crystal & symmetry & case & method & result & lab value \\
\hline
Ruddlesden–Popper Sr3Ti2O7 & - & N(O) (site 3 of 3), 3.57% N & DFT-PBE & lattice constant a 3.938 Å; lattice constant c 20.53 Å; mean distance from the doped site to its 2 nearest neighbours 2.019 Å; change in volume per atom 0.419 % & - \\
triclinic Re3Se4Cl & #2 & - & PBE+D3(BJ) & lattice constant a 6.575 Å; lattice constant b 6.620 Å; lattice constant c 8.783 Å; density 8.658 g/cm³; mean distance to the nearest neighbour 2.483 Å; mean spacing of the layers 8.036 Å & - \\
beta-disodium disulfide & - & under +1% of biaxial strain in the (0001) plane & DFT-PBEsol & lattice constant a 4.500 Å; lattice constant c 9.995 Å & unstrained NaS (P63/mmc): a = 4.494, c = 10.228 Å (X-ray rotation and powder photographs) \\
trigonal TiSiC2 & #156 & vanadium at the titanium position (site 1 of 3), 1 in 9 & DFT-PBEsol & lattice constant a 3.174 Å; lattice constant c 15.79 Å; mean distance from the doped site to its 4 nearest neighbours 1.901 Å; change in volume per atom -0.849 % & - \\